Within DFT-PBEsol, WTi3O8 (P2/m, monoclinic) is found to have an incompressibility of 238 GPa.

MnO (I-4m2) was studied in DFT-r2SCAN, where its total magnetic moment per atom equals 0.0 μB/atom.

Zn3S2Se (P3m1, trigonal) was studied in GW (G₀W₀@PBEsol), where its calculated electronic band gap equals 2.3 eV.

Within optB88-vdW, h-BN (uniaxially strained by +3% along [0001]) is found to have an electron band mass of 0.54 m0.

InGaAl2N4 (Pm, monoclinic) was studied in GW (G₀W₀@PBE), where its calculated lowest direct band-gap energy E_dir equals 2.782 eV.

PtPdSe2S2 (P-1, triclinic) (uniaxially strained by -2% along [001]) was studied in r²SCAN+rVV10, where its calculated electronic band gap equals 0.3 eV.

stishovite (SiO2) (P42/mnm, tetragonal) was studied in WC (remark: doubtful: it includes the strain energy of another functional's geometry), where its ΔE relative to Cc equals 56.85 meV atom⁻¹.

TiZrSe4 (P-6m2, hexagonal) was studied in PBE+D3(BJ), where its calculated density equals 5.527 g/cc, its mean nearest-neighbour (NN) spacing equals 2.637 Å, its lattice parameter along the a axis equals 3.564 Å, its c lattice constant equals 12.43 Å and its average nearest-neighbor distance at the 6-coordinate Zr site equals 2.679 Å.

D022 TiAl3 (I4/mmm) (-3% biaxial strain in the (001) plane) was studied in EAM (force field) (remark: doubtful: it relaxed to a cell whose proportions differ from the given one's by over 8%), where its energy difference ΔE with respect to the unstrained lattice equals 17.03 meV atom⁻¹ and its average in-plane normal stress (+ tensile, − compressive) equals -5.811 GPa.

Within SevenNet-0 (machine-learned potential), TiVCu3Cd3 (P4mm, tetragonal) (remark: doubtful: it relaxed to a cell whose proportions differ from the given one's by over 8%; without LO-TO splitting) is found to have a highest-frequency Γ mode without LO–TO splitting of 242 cm^-1.

ideal beta-cristobalite GeO2 (Fd-3m) (+2% biaxial strain in the (110) plane, other dimensions held) was studied in DFT-PBEsol, where its calculated lowest direct band-gap energy E_dir equals 1.811 eV. In experiments on unstrained GeO2 (rutile, P42/mnm), the band gap is 4.68 eV.

Within DFT-PBEsol, a 2D sheet of ZrSe2 (in-plane uniaxial ε = +3%, ⊥ shortest lattice translation) is found to have a CBM depth below vacuum of 5.2 eV.

RuCuAl4 (Cmmm, orthorhombic) (under biaxial strain of +2% in the (100) plane, other dimensions fixed) was studied in DFT (LDA) (remark: doubtful), where its energy difference ΔE with respect to the unstrained lattice equals 10.63 meV atom⁻¹.

BiMn2SbO6 (R3, rhombohedral) (ferromagnetic order) was studied in DFT-PBE, where its total magnetic moment per atom equals 0.8 μB/atom.

Ca2MnFeSi2 (P-4m2, tetragonal) was studied in DFT-PBEsol, where its total magnetic moment per atom equals 0.5 μB/atom.

Within r²SCAN+D3(BJ), Cd4Zn2S5Te (P3m1) is found to have a C13 of 43.43 GPa, a C33 of 105.8 GPa and a C44 of 16.11 GPa.

Within optB88-vdW, PtBi (Pm-3m) is found to have an incompressibility of 103 GPa.

Within DFT-PBE, AgIn (P4/mmm) (+3.6% biaxial strain in the (001) plane) is found to have a DOS within ~0.2 eV of EF of 0.374 states/eV per atom and an average in-plane normal stress (+ tensile, − compressive) of 1.915 GPa.

Within DFT-PBEsol, La3ScO6 (P3m1) is found to have a cell volume per atom of 15 Å³ per atom.

Within DFT (LDA), NaPF4 (R-3m, rhombohedral) is found to have a cell volume per atom of 11 Å³ per atom.

Within PET-OMat-S (machine-learned potential), Co4B3 (C2/c, monoclinic) (uniaxially strained by +3% along [010]) is found to have a cell volume per atom of 8 Å³ per atom.

Cr2AlVSe6 (R3, rhombohedral) (keeping the Cr2AlNbSe6 lattice) was studied in DFT-PBEsol, where its total magnetic moment per atom equals 0.8 μB/atom.

Within DFT-PBEsol, Mo3Fe3Sn2 (Amm2, orthorhombic) (uniaxial ε_[001] = +2.4%, ε⊥ = 0) is found to have a DOS within ~0.2 eV of EF of 0.655 states/eV per atom, a spin polarization P close to the Fermi level of 2.65 %, a largest local spin magnetic moment μ_spin of 2.286 μ_B, an energy difference ΔE with respect to the unstrained lattice of 5.939 meV atom⁻¹ and a stress along the uniaxial loading direction (positive for tension) of 5.281 GPa.

AgAuO2 (P-3m1, trigonal) was studied in MACE-MPA-0 (machine-learned potential), where its lowest ω_opt(Γ) (< 0 if imaginary) equals -192.8 cm^-1.

Within DFT-PBE, SrBiFeMnO6 (R3) (-3% uniaxial strain along [0001]) is found to have a cell volume per atom of 12 Å³ per atom.

Within PET-OMat-S (machine-learned potential), CuCo7 (Cmm2, orthorhombic) is found to have a lowest ω_opt(Γ) (< 0 if imaginary) of 128.1 cm^-1.

GePbCSn (P3m1, trigonal) was studied in DFT-r2SCAN, where its DOS within ~0.2 eV of EF equals 0.295 states/eV per atom.

EuZrO2S (P4/mmm, tetragonal) was studied in MACE-MPA-0 (machine-learned potential) (remark: without LO-TO splitting), where its highest-frequency Γ mode without LO–TO splitting equals 448 cm^-1.

Within HSE06@PBE, Ge3Si3N8 (Cc, monoclinic) (under biaxial strain of +2.4% in the (001) plane, other dimensions fixed) is found to have a calculated lowest direct band-gap energy E_dir of 4.140 eV.

In (Im-3m, cubic) was studied in PBEsol+D3(BJ), where its cell volume per atom equals 24 Å³ per atom. Measurements on In (I4/mmm) find a volume of 26.14 Å³/atom (diffraction).

Within optB88-vdW, a sheet of Sc2SeTe2 (+3% uniaxial strain in its plane, at right angles to a shortest lattice vector) is found to have a directional harmonic mean hole mass ⟨1/mh*⟩⁻¹ of 0.194 m0, an energy difference ΔE with respect to the unstrained lattice of 5.999 meV atom⁻¹ and a uniaxial stress (tension positive) of 2.217 N/m.

Within DFT-PBE, corundum-type In2O3 (R-3c) (-1% biaxial strain in the (0001) plane) is found to have a strain along the (0001) plane normal of 1.025 %.